When RbIrSbO<sub>6</sub> [P312] (strained +3.6% in shear between [11-20] and [0001]) is calculated with hybrid DFT (HSE06), the largest local magnetic moment (spin contribution) is 1.563 Bohr magnetons.
When VO<sub>2</sub>(R) is calculated with DFT (LDA), the density of states within about 0.2 eV of the Fermi energy is 0.532 states/eV per atom, the spin polarization near the Fermi level is 83.79 % and the largest local magnetic moment (spin contribution) is 1.118 Bohr magnetons.
When PbTaNbV2O11 [R3m] (-1% biaxial strain in the (0001) plane) is calculated with hybrid DFT (HSE06), the computed electronic band gap is 3.85 eV.
We ran hybrid DFT (HSE06) on LiLa<sub>2</sub>TaO<sub>6</sub> [P2<sub>1</sub>/c] and found that its mean atomic volume is 13.0 Å3/atom.
We ran MN15 on SiS [C2/m] and found that its computed electronic band gap is 2.21 eV.
When Yb<sub>4</sub>Bi<sub>2</sub>O [I4/mmm] is calculated with DFT-PBEsol, the extinction coefficient κ (λ = 193 nm) is 1.838.
We ran rVV10 on S [Cmme] (remark: doubtful: it relaxed to a cell whose proportions differ from the given one's by over 8%) and found that its harmonic mean of the directional hole effective masses is 0.473 m0.
When Co<sub>2</sub>Si [P6<sub>3</sub>/mmc] is calculated with LAK, the density of states within about 0.2 eV of the Fermi energy is 0.684 states/eV per atom.
When LaY<sub>5</sub>IrSe<sub>2</sub> [Amm2] is calculated with DFT (r2SCAN), the density of states within about 0.2 eV of the Fermi energy is 0.795 states/eV per atom.
We ran DFT-PBEsol on CrPt<sub>2</sub>Cd [P4/mmm] and found that its magnetic moment per atom is 0.00 Bohr magnetons per atom.
We ran MACE-MPA-0 (machine-learned potential) on Co<sub>4</sub>Ru<sub>3</sub>Al [Cm] and found that its mean atomic volume is 12.4 Å3/atom.
We ran SevenNet-l3i5 (machine-learned potential) on HgMoO<sub>4</sub> [P2/c] and found that its lowest Γ-point phonon frequency excluding acoustic modes (imaginary reported as negative) is 49.32 cm^-1.
When Ti<sub>5</sub>NbCo<sub>6</sub> [Immm] is calculated with DFT (LDA), the density of states within about 0.4 eV of the Fermi energy is 0.930 states/eV per atom.
When PbMgSe<sub>2</sub> [Pmc2<sub>1</sub>] is calculated with DFT (r2SCAN), the E<sub>f</sub> is -0.97 eV/atom.
We ran r2SCAN+D3(BJ) on C<sub>6</sub>H<sub>15</sub>Cl<sub>3</sub>CuN<sub>2</sub>O [Pna2<sub>1</sub>] (external pressure of 1 GPa) and found that its magnetic moment per atom is 0.04 Bohr magnetons per atom.
When AgBiSiSe<sub>4</sub> [I-4] (with the lattice vectors of AgInSiSe<sub>4</sub>) is calculated with hybrid DFT (HSE06), the computed electronic band gap is 1.03 eV.
When RbNaCu<sub>2</sub>H<sub>4</sub> [F-43m] is calculated with SCAN, the computed minimum direct band gap is 2.341 eV.
When PuSb [P6<sub>3</sub>/mmc] is calculated with hybrid DFT (HSE06), the magnetic moment per atom is 2.51 Bohr magnetons per atom. As measured, PuSb (Fm-3m) has a saturation moment per atom of 0.34 μB (single crystal, 5 K, SQUID magnetization).
When rutile MoO2 [P42/mnm] (-1.5% biaxial strain in the (110) plane) is calculated with DFT (r2SCAN), the unit-cell edge length a is 4.617 Å, the unit-cell edge length c is 3.141 Å, the ρ<sub>calc</sub> is 6.347 g/cm^3, the average nearest-neighbor distance ⟨d<sub>NN</sub>⟩ is 1.985 Å, the shortest Mo nearest-neighbour distance is 1.964 Å and the distance from molybdenum to the furthest atom in its first coordination sphere is 2.036 Å. When unstrained MoO2 (P21/c) is measured, the density is 6.47 g/cm³ (given as specific gravity). When unstrained MoO2 (P42/mnm) is measured, a = 4.847, c = 2.814 Å (diffraction).
When Co<sub>5</sub>Ga<sub>6</sub> [Immm] (-1% uniaxial deformation along [100]) is calculated with DFT-PBEsol, the density of states within about 0.4 eV of the Fermi energy is 0.548 states/eV per atom, the E<sub>strain</sub> is 0.973 meV/atom and the σ (uniaxial, tension positive) is -2.419 GPa.
When TaRu [P4/mmm] is calculated with DFT (r2SCAN), the reflectance at 589 nm is 49.28 %, the index of refraction at 589 nm is 3.922, the extinction coefficient κ (λ = 589 nm) is 2.590 and the index of refraction at 193 nm is 1.485.
We ran DFT (r2SCAN) on Li<sub>3</sub>BiO<sub>4</sub> [I-43m] and found that its incompressibility is 90 GPa.
We ran hybrid DFT (HSE06) on Cu<sub>3</sub>Rh<sub>2</sub>PtNi<sub>2</sub> [Cm] and found that its computed electronic band gap is 0.00 eV.
When Ti<sub>5</sub>Pb<sub>4</sub> [I4/mmm] is calculated with MACE-MPA-0 (machine-learned potential), the lowest Γ-point phonon frequency excluding acoustic modes (imaginary reported as negative) is 20.21 cm^-1.